Calculations on filled skutterudite CeFe4Sb12 with r²SCAN yield a volume of 22.4 Å³/atom.
Calculations on triclinic sodium nickel oxide (Na3Ni2O5) (P-1, triclinic) with r²SCAN+U yield a calculated band gap of 0.97 eV.
Calculations on tetragonal calcium aluminum oxide (Ca3Al2O6) (I4/mmm, tetragonal) with r²SCAN yield a volume of 11.5 Å³/atom. As measured, Ca3Al2O6 (Pm-3m) has a volume of 13.43 Å³/atom (diffraction).
Calculations on hexagonal BaCdOSe (P6_3mc, hexagonal) with HSE06 yield a calculated least direct gap of 2.60 eV and a calculated band gap with spin-orbit coupling of 2.47 eV.